Calculations on tetragonal Na5(CN2)2(N3) (I4/mmm, #139) with DFT-r2SCAN yield a ρ of 2.15 g/cc, a ΔE vs. competing phases of -3 meV per atom and a cohesion energy of 4.32 eV per atom.
Calculations on cubic Mn4Co3Ni (Im-3m, #229) with DFT-r2SCAN yield a B0 of 193 GPa.
With r2SCAN+rVV10, we obtain for orthorhombic LiGa6Si (Imma, #74) a B0 of 58 GPa.
With HSE06+D3, we obtain for rhombohedral SiS2F12 (R-3, #148) an enthalpy of formation of -2.2 eV per atom.
With r2SCAN+U, we obtain for orthorhombic Pt2TiO6 (Pnma, #62) a BTE-calculated LTC along the a axis at 300 K using r2SCAN+U of 18.48 W/(m K), a r2SCAN+U phonon thermal conductivity in the b direction at 300 K from the Boltzmann transport equation of 38.39 W/(m K), a c-axis lattice thermal conductivity at 300 K from the Boltzmann transport equation with r2SCAN+U of 15.44 W/(m K), a lattice thermal conductivity along the most conductive direction at 300 K (BTE, r2SCAN+U) of 38.39 W/(m K), a MFP above which phonons contribute half of κL at 300 K from the Boltzmann transport equation with r²SCAN+U of 130.2 nm and an average κL at 300 K without isotope scattering (r2SCAN+U, phonon BTE) of 24.28 W/(m K).
Calculations on triclinic ZnGa4Sb4Te (P1, #1) with r2SCAN+rVV10 yield a shear modulus of 32 GPa and a tensile modulus of 79 GPa.
Calculations on the (112) surface of SrNiCuP2 (I-4m2) (no spin) with DFT-r2SCAN yield an E_vac − EF of 3.5 eV.
With r2SCAN+U, we obtain for V2Si3O9 (P321) a mean atomic volume of 13 Å3/atom.
Calculations on the (1 1 1) surface plane of cubic AgSe (Pa-3, #205) with DFT-r2SCAN yield a specific surface energy of 0.3 J m⁻².
With Boltzmann equation in PET-MAD, on a structure that the potential relaxed and DFT didn't, we obtain for monoclinic CsRbLa2Si2O8 (P21, #4) (temperature: 300) a κ_lat (a axis, 300 K, MLIP-BTE) of 1.36 W/(m K) and a lattice contribution to the thermal conductivity along b at 300 K (Boltzmann transport, ML interatomic potential) of 1.25 W/(m K).
With r2SCAN+D4, we obtain for rhombohedral Bi2S3 (R-3m, #166) a calculated smallest valence-to-conduction band separation at the same k-point of 1.06 eV. Measurements on Bi2S3 (Pnma) find a smallest direct gap of 1.7 eV (electrodeposited film).
Calculations on monoclinic SrRuO3 (C2/c, #15) with DFT-r2SCAN yield a mean atomic volume of 13 Å3/atom. In experiments on SrRuO3 (Pnma), the volume is 12.08 Å³/atom (diffraction).